CsGaTiO4 (Pna21)
functional: HSE06 hybrid DFT
calculated electronic band gap: 6.0 eV

Ni₄Cu₂Be₃Si₃ (P2₁)
functional: r2SCAN meta-GGA
density ρ: 6.36 g/cm³
energy relative to the most stable decomposition products: 49 meV atom⁻¹
cohesive energy (E_coh): 4.66 eV/atom
DOS at the Fermi level: 0.29 per eV per atom

Ni₈Ir₁₅Au₄(001) (C2/m), slab: large
functional: r2SCAN meta-GGA
E_ad of H using r²SCAN: 0.08 eV
E_ad of O using r²SCAN: 1.85 eV
E_ads(H) − E_ads(O) (r2SCAN): -1.76 eV

Hf₈Ge₇Te₈ (P4̄m2), treated as non-magnetic
functional: r2SCAN meta-GGA
density ρ: 9.62 g/cm³
cohesive energy (E_coh): 4.87 eV/atom
DOS at the Fermi level: 0.184 per eV per atom

RhSn4 (P3121), (10-12) surface
functional: r2SCAN meta-GGA
γ_surf: 0.7 J/m²

marcasite lithium superoxide
functional: r2SCAN meta-GGA
enthalpy of formation: -1.0 eV/atom

Be2AlSbTe2 (P63mc)
functional: r2SCAN+rVV10
enthalpy of formation: -0.3 eV/atom

silver orthothioantimonite (P2₁2₁2₁)
functional: r2SCAN meta-GGA
cell volume per atom: 24 Å^3/atom
expt.: Ag3SbS3 (R3c): volume 21.91 Å³/atom (diffraction)

Cr₇C₅ (C2/m)
functional: r2SCAN meta-GGA
remark: the magnetic order is undecided
site magnetic moment (max.): 2.29 μ_B
magnitude of the spin polarisation P at the Fermi energy: 13 %

Tl₃InO₆ (Ia3̄)
functional: HSE06 hybrid DFT
calculated electronic band gap: 0.8 eV

YCo4B2C (Cmmm), (151) surface
functional: r2SCAN meta-GGA
WF: 4.2 eV

Ta₃Mo (Fm3̄m)
functional: r2SCAN meta-GGA
cell volume per atom: 17 Å^3/atom

KTaSe₂ (P6₃/mmc)
functional: r2SCAN+rVV10
enthalpy of formation: -1.1 eV/atom

AlZr3Si2Se3 (Pmm2)
functional: r2SCAN meta-GGA
density ρ: 5.78 g/cm³
cohesive energy (E_coh): 5.33 eV/atom
DOS at the Fermi level: 0.172 per eV per atom

ordered Ga₀.₂Al₀.₈N(510) (Cmc2₁)
functional: r2SCAN meta-GGA
ionisation energy: 5.8 eV

HfGaGe (Cmcm)
functional: GGA-PBEsol
rigidity modulus: 75 GPa
Young's modulus: 185 GPa